Simulation summary

InGaP2 in R3m, neutral P-on-In antisite (site 1 of 4), 48-atom cell, from the pure elements by MACE-MPA-0 (machine-learned potential) => formation energy 1.6 eV
CdZnSe2 in I-42d, S substituting for Se, 1 in 16 by HSE06 => calculated widest gap near the Fermi level 1.890 eV, calculated gap between filled and empty levels 1.890 eV; vs experiment: undoped CdZnSe2 (alloy, F-43m): band gap 2.1 eV (experimental value quoted from Adachi's 2009 compilation)
LiNbO3-type ZnSnO3, Sc(Sn) center, 1 out of 8 by HSE06 (remark: doubtful: it includes the strain energy of another functional's geometry) => substitution energy -2.2 eV
NaTi2Cl6 in P-31m, no. 162, neutral O(i) center, calculated in a cell of 27 atoms by MGGAC => net spin moment of the cell 6.999 μB, largest spin moment on one atom 1.291 μB
BaCoAuP in P4/nmm, no. 129, (100) surface plane, 7.6 Å thick film by PBEsol => magnetic moment 0.0 μB per atom
MgVO3 in Cmcm, no. 63 by PBEsol+SOC => largest spin moment on one atom 0.992 μB, largest orbital moment on one atom, in size 0.023 μB
V7Si in I4/mmm, no. 139, (100) surface plane, 8.4 Å thick film by PBEsol => density of states within about 0.2 eV of the Fermi level 1.343 states/eV per atom
ScTi2N3 in Immm, no. 71 by PBEsol => elastic Debye temperature 932.7 K
CoAu2In2 in P3m1, no. 156, Li(Au) center (11-fold site), 1 out of 12 by r2SCAN (remark: doubtful: the cells may be in different spin or electronic states, so their differences needn't come from the stated change) => density of states within about 0.4 eV of the Fermi level 0.408 states/eV per atom, spin polarisation near the Fermi level -34.46 %, net spin moment of the cell 10.78 μB, largest spin moment on one atom 1.927 μB
Fr4RbBr5 in Immm, no. 71, (001) surface plane, 12.8 Å thick film by PBEsol => ionization energy 5.4 eV
ordered In0.25Al0.75N in Amm2, no. 38, neutral v(Al) center (site 2 of 2), 32 atoms per supercell, pure elements as reference by r²SCAN+D3(BJ)-ATM => formation energy 9.0 eV
Co4Cu in R-3m, no. 166, (10-11) surface plane, 4.2 Å thick film by MEAM (force field) => surface energy 2.0 J/m²
Sc2S3 in Fddd, no. 70, (010) surface plane, 7.7 Å thick film by HISS => electron affinity 3.8 eV
ZrS2I2 in P-1, no. 2 by PET-OMAD-S+D3(BJ) (machine-learned potential) => lowest optical phonon at the zone centre (negative if imaginary) 55.55 cm⁻¹
Ba3MoO6 in C2/m by HSE06 => calculated band gap 3.4 eV
Zr2Ta2WC5 in C2/m, neutral H interstitial, 30-atom cell by HSE12s => density of states within about 0.4 eV of the Fermi level 0.237 states/eV per atom
La3B4 in Immm, no. 71, neutral v(B) center (site 1 of 2), calculated in a cell of 35 atoms by HISS => density of states within about 0.4 eV of the Fermi level 0.512 states/eV per atom
LiAg2SbSe4 in I-4, no. 82, Au(Ag) center (site 2 of 2), 1 out of 8 by HSE06 => calculated gap between filled and empty levels 1.010 eV
RbScS2 in R-3m, no. 166, (11-20) surface plane, 5.7 Å thick film by r2SCAN => ionization energy 4.3 eV
Ni10PbSiAs2 in I4/mmm, no. 139 by PBEsol => density of states within about 0.4 eV of the Fermi level 0.561 states/eV per atom, highest zone-centre vibration of the computed cell 324.0 cm⁻¹
ilmenite CdSnO3, In(Sn) center, 1 out of 8 by LMBJ => net spin moment of the cell 1 μB, largest spin moment on one atom 0.140 μB
Ta7VCr2Rh2 in Cm by r2SCAN => density of states within about 0.4 eV of the Fermi level 0.643 states/eV per atom, energy of mixing from V4CrRh and Ta4CrRh in the Cmmm structure 24.29 meV/atom
Ti4MoN4 in I4/m, no. 87, (100) surface plane, 9.9 Å thick film by HISS => density of states within about 0.2 eV of the Fermi level 0.326 states/eV per atom
Mo6Cr7 in R-3m, no. 166, Ta(Mo) center (8-fold site), 1 out of 24 by HSE06 => density of states within about 0.4 eV of the Fermi level 0.707 states/eV per atom
Ba2ZnAl7 in P-4m2, no. 115, K(Ba) center, 1 out of 8 by HSE06 => density of states within about 0.4 eV of the Fermi level 0.264 states/eV per atom
CoPt2O6 in P-31m by r2SCAN => magnetic moment 0.6 μB per atom
RbTlCdSe2 in C2/m, no. 12 by PBEsol => electron effective mass 0.59 electron masses
TaRhCu4 in F-43m, no. 216, neutral H(i) center, 24 atoms per supercell, pure elements as reference by SevenNet-l3i5 (machine-learned potential) => formation energy 0.3 eV
NaBGeO4 in I-4, no. 82, (100) surface plane, 4.8 Å thick film by r2SCAN => ionization energy 6.0 eV
Zn4Se2TeS in Pm by Stillinger-Weber (force field) => energy of mixing from Zn2SeTe and Zn2SeS in the R3m structure 15.99 meV/atom
Ca2Pd4InSn, thin (10-10)-oriented layer, thickness of about 8 Å, with substitution of the outermost Ca by Eu by HSE06 => calculated band gap 0.0 eV
LiYCu2P2 in P-3m1, no. 164 by r2SCAN => formation energy -0.9 eV per atom